Calculated properties

r2SCAN+D3(BJ) run on Mg3 S2 Se1 (space group Immm, No. 71) (remark: doubtful: it includes the strain energy of another functional's geometry) finished: formation energy per atom = -1.66 eV/atom
PBEsol run on Ba1 Pt1 Te1 (space group P-6m2, No. 187) finished: elastic constant C33 = 76.51 GPa, elastic constant C44 = 28.05 GPa, Poisson's ratio from the Hill-averaged bulk and shear moduli = 0.315, polycrystalline longitudinal sound velocity = 3.351 km/s, polycrystalline transverse sound velocity = 1.740 km/s, Debye characteristic temperature from elastic data = 190.8 K
vdW-DF3-opt1 run on ZrPdSi (space group P-6m2) finished: density of states N(E) averaged over approximately EF ± 0.4 eV = 0.449 states/eV per atom
PBEsol run on Ag1 Cu2 Ta1 (space group P4/mmm, No. 123) finished: formation energy per atom = 0.12 eV/atom
PBEsol run on Cu2 Ir1 Zn1 (space group P4/mmm, No. 123) finished: density of states N(E) averaged over approximately EF ± 0.2 eV = 0.479 states/eV per atom, average band velocity magnitude at EF = 5.173 10⁵ m/s, GH = 75.16 GPa, Young's modulus (Voigt–Reuss–Hill average) = 200.8 GPa, elastic constant C11 = 254.2 GPa, elastic constant C12 = 190.9 GPa
vdW-DF2 run on PtNiCuAl3 (space group P4mm) finished: K0 = 124 GPa
r2SCAN run on Be1 Li2 Si1 Te4 (space group I-4, No. 82), at a pressure of 2 GPa finished: ε(0) = 8.0
DD-r2SCANH run on MgV2O6 (magnesium metavanadate) (space group C2/m, No. 12), biaxially strained by +0.8% in the (001) plane (remark: doubtful: this method may have relaxed the cell to another structure than the given one) finished: calculated Eg (direct) = 5.441 eV
evGW@r2SCAN run on Cd4 S1 Se1 Te2 (space group P-42m, No. 111) finished: calculated Eg (direct) = 1.421 eV
PET-OMAD-S (machine-learned potential) run on Hf2 In1 Ti2 (space group Immm, No. 71) finished: highest Γ-point phonon frequency of the simulation cell = 239.2 1/cm, mixing energy relative to Ti4In and Hf4In in the Immm structure = 1.859 meV per atom
PET-MAD-S 1.6 (machine-learned potential) run on Pt2 Y2 Zn1 (space group Immm, No. 71) finished: K0 = 105 GPa
PBEsol run on rhombohedral potassium niobate (space group R3m, No. 160), biaxially strained by -2% in the (11-20) plane finished: average volume per atom = 12.5 A^3/atom [experiment: unstrained KNbO3 (P4mm): volume = 12.98 Å³/atom (diffraction)]